Computed values

According to PBEsol, double perovskite LiBa2ReO6 has an atomic volume of 13.2 Å³/atom.

At the rigid-ion Morse (force field) level, ordered Zr0.5Ti0.5O2 in Pmn2_1 shows an atomic volume of 19.3 Å³/atom.

As measured, TiN (Fm-3m) has a volume of 9.51 Å³/atom (diffraction). According to PBE, TiN has an atomic volume of 9.6 Å³/atom.

Experiment gives Lu (P63/mmc) a volume of 29.69 Å³/atom (diffraction). According to PBE, hcp Lu has an atomic volume of 29.0 Å³/atom.

According to PBEsol, VNbO4 in F222 has an atomic volume of 11.9 Å³/atom.

Experiment gives Ge2N2O (Cmc21) a volume of 13.68 Å³/atom (diffraction). At the PBE level, Ge2N2O in Imm2 shows an atomic volume of 14.2 Å³/atom.

At the PET-OMat-S (machine-learned potential) level, In2Ga3AlP6 in Pm shows an atomic volume of 22.6 Å³/atom.

Experiment gives PbS (Fm-3m) a volume of 26.06 Å³/atom (250 K, diffraction). At the r²SCAN level, galena (PbS) in Fm-3m shows an atomic volume of 26.6 Å³/atom.